Computed values

We ran MACE-MPA-0+D3(BJ) (machine-learned potential) on Ga3P2Sb(0 1 0) surface [Imm2] (18.2 Å thick film) and found that its surface formation energy is 1.01 J/m2.

We ran MACE-MPA-0 (machine-learned potential) on Sr4Sb4BiP3 [I4mm] (remark: doubtful: the cell and its end members may not have kept one structure) and found that its mixing enthalpy with respect to P4/nmm SrSbP and P4/nmm SrSbBi is 32.76 meV per atom.

When a V_Ru[0] center in pyrite-type RuTe2 (supercell size: 24 atoms) is calculated with DFT (r2SCAN), the total spin magnetic moment of the cell is 0.000 μ_B and the largest local magnetic moment (spin contribution) is 0.000 μ_B.

When a Se_i[0] center in GaSe [P-6m2] (supercell size: 32 atoms) is calculated with HSE06@PBE, the theoretical widest band gap in the vicinity of the Fermi level is 1.203 eV and the theoretical HOMO-LUMO gap is 1.203 eV. In experiments on undoped GaSe (layered bulk, P-6m2), the band gap is 2.1 eV (photoluminescence).

When a B_C center in Hf4CN3 [Pm-3m] (1 in every 4 substituted) is calculated with DFT (PBEsol), the substitutional energy is 0.69 eV.

When AuCu3-type Pd3Mg is calculated with DFT (PBE) (remark: doubtful), the average DOS within approximately ±0.4 eV of the Fermi level is 0.816 states/eV per atom.

When a sheet of rhombohedral Bi2Se3 [R-3m] (3 layers) is calculated with PBE+D3(BJ), the electron affinity χ is 5.10 eV.

When Zn3Hg3Se3Te2S [P31m] is calculated with PBE+D3(BJ), the θD^el is 173.1 K.

We ran SevenNet-l3i5 (machine-learned potential) on PtCoOSe [R3m] and found that its Hill shear modulus is 28.66 GPa, its Young's modulus (Voigt–Reuss–Hill average) is 77.54 GPa, its C11 is 70.73 GPa, its C12 is 44.39 GPa, its C13 is 74.63 GPa and its C33 is 539.0 GPa.

When GaTa2Sc2As(1 1 0) surface [F222] (4.5 Å thick film) is calculated with DFT (r2SCAN), the average DOS within approximately ±0.2 eV of the Fermi level is 0.732 states/eV per atom.

When ZrHf2C3 [C2/m] is calculated with DFT (r2SCAN), the average DOS within approximately ±0.4 eV of the Fermi level is 0.130 states/eV per atom.

We ran DFT (PBE) on the (110) surface of OsRuB4 [Pmm2] (12.2 Å film) and found that its average DOS within approximately ±0.2 eV of the Fermi level is 0.299 states/eV per atom.